Simulation summary

## Al1 In2 P2 Sb1 (space group Imm2), -2% (001) biaxial strain
MACE-MPA-0 (machine-learned potential) results
V/N: 26.9 A^3/atom

## Au1 Cu1 Sn2 (space group P-3m1), -0.8% (0001) biaxial strain
DFT-PBE results
lattice constant a: 4.275 Å
c-axis length: 5.365 Å
D_calc: 9.736 g cm⁻³
average nearest-neighbor distance ⟨dNN⟩: 2.718 Å
min. Cu–1NN distance: 2.683 Å
longest Cu–X distance (X = first-shell neighbor): 2.753 Å
experiment: unstrained Au1 Cu1 Sn2 (P-3m1): a = 4.26, c = 5.269 Å (single crystal, X-ray diffraction)

## WReS4 (space group P-6m2), on the lattice of WReSe4
DFT (LDA) results
electronic DOS in a window of about ±0.2 eV centered on the Fermi energy: 0.453 states/eV per atom

## TaNb5N6 (space group P-6m2), -1.2% biaxial strain in the (0001) plane
DFT-PBE results
electronic DOS in a window of about ±0.4 eV centered on the Fermi energy: 0.192 states/eV per atom
energy difference ΔE with respect to the unstrained lattice: 7.196 meV atom⁻¹
average in-plane stress (tensile positive): -9.011 GPa